ordered PbSe₀.₅Te₀.₅ (space group P4/mmm, #123) / DFT-PBE (remark: doubtful: so small a gap may close between the k-points) / theoretical band gap 0.1 eV; vs lab value: PbSe0.5Te0.5 (alloy, Fm-3m): band gap 0.3 eV (300 K, optical gap)